DFT results

compound	space group	system	functional	remark	result	experiment
Mo3Ti	Immm, no. 71	-	LDA	-	density of states N(E) averaged over approximately EF ± 0.4 eV 0.701 states/eV per atom	-
HNb2	C222, no. 21	-	r2SCAN	-	enthalpy of formation -0.19 eV/atom	-
MgRh2NiC	P4/mmm	-	MACE-MPA-0 (machine-learned potential)	-	elastic stiffness constant C44 54.21 GPa; isotropic Poisson ratio (VRH) 0.317; polycrystalline longitudinal sound velocity 5.748 km/s; polycrystalline transverse sound velocity 2.979 km/s; θD from the mean sound velocity 428.3 K	-
BiIn2S6Sb	Pmn21, no. 31	-	SOGGA	-	electron effective mass m* 0.35 m₀	-
AlCu2S3SeTl	P1, no. 1	-	HISS	-	calculated band gap 1.76 eV	-
CaMgSrTe3	C2/c, no. 15	-	r2SCAN	doubtful	electron effective mass m* 0.37 m₀	-
divanadium carbide	R-3m, no. 166	-	r2SCAN+rVV10	-	enthalpy of formation -0.48 eV/atom	V2C (phase not stated): formation enthalpy = -147.5 kJ/mol, or -0.5096 eV/atom (298 K)
titanium digermanide	I4/mmm, no. 139	in the MoGe2 lattice	LDA	-	min. optical phonon freq. at Γ (imag. as negative) 157.8 1/cm	-
calcium oxide	P63/mmc, no. 194	-	LDA	-	static dielectric constant 13.0	CaO (Fm-3m): static permittivity = 11.8 (283 K, dielectric measurement at 2 MHz)
Ge8Si3Sn	P3m1, no. 156	-	HSE06	-	atomic volume 23.1 Å^3/atom	-
CdMg3Se6Zn2	P3m1, no. 156	-	rSCAN	-	calculated smallest direct gap 1.704 eV	-
BiBr6MgTl	P312, no. 149	-	HSE06	-	density ρ 4.592 g cm⁻³; ⟨dNN⟩ 2.792 Å; lattice parameter a 7.204 Å; lattice parameter c 7.379 Å; average distance from the Tl site to its 6 nearest neighbors 3.390 Å	-
ordered Sc0.25In0.5Al0.25N	R-3m, no. 166	-	r2SCAN	-	lattice parameter a 3.174 Å; lattice parameter c 31.04 Å; density ρ 6.579 g cm⁻³; ⟨dNN⟩ 2.211 Å; distance from indium to the closest atom in its first coordination shell 2.296 Å; largest In–ligand distance in the first coordination shell 2.320 Å	-
RuNiCuGa	F-43m	-	rVV10	-	elastic stiffness constant C44 100.7 GPa; isotropic Poisson ratio (VRH) 0.356	-
CaLaLuZn	I4/mmm, no. 139	-	PET-OMat-S (machine-learned potential)	without LO-TO splitting	highest Γ-point phonon frequency 174 1/cm	-
B2MgS2Se2	Cm, no. 8	-	PET-OMat-S+D3(BJ) (machine-learned potential)	-	Voigt–Reuss–Hill shear modulus 28.10 GPa; VRH Young's modulus 67.48 GPa; highest Gamma-point phonon wavenumber of the calculated cell 748.5 1/cm; MgB2S4–MgB2Se4 mixing energy (I4/m endmembers as reference) 5.215 meV atom⁻¹; isotropic Poisson ratio (VRH) 0.201; polycrystalline longitudinal sound velocity 4.603 km/s	-
Au5Cu	P4/mmm, no. 123	-	PET-OMAD-S (machine-learned potential)	without LO-TO splitting	highest Γ-point phonon frequency 196 1/cm	-
CaGe2Ni2	I4/mmm, no. 139	-	r2SCAN	-	atomic volume 16.4 Å^3/atom	-
PtRh	P-6m2, no. 187	-	AM05	without LO-TO splitting	highest Γ-point phonon frequency 220 1/cm	-
HfGeS	P4/nmm	-	r2SCAN-L	doubtful: it includes the strain energy of another functional's geometry	enthalpy of formation -1.13 eV/atom	-
ordered Sc0.25Al0.75N	Amm2, no. 38	at p = 5 GPa	HSE06	-	calculated smallest direct gap 4.433 eV	-
CoHf4Pt	P4/mmm, no. 123	-	LDA	-	enthalpy of formation -0.52 eV/atom	-
O2SSeSnSr2	Cm, no. 8	-	r2SCAN	-	min. optical phonon freq. at Γ (imag. as negative) 82.32 1/cm; mean high-frequency relative permittivity 4.962; long-wavelength index of refraction (isotropic average) 2.227	-
CoMo3Rh2	P-6m2, no. 187	-	PBEsol	-	bulk modulus K 280 GPa	-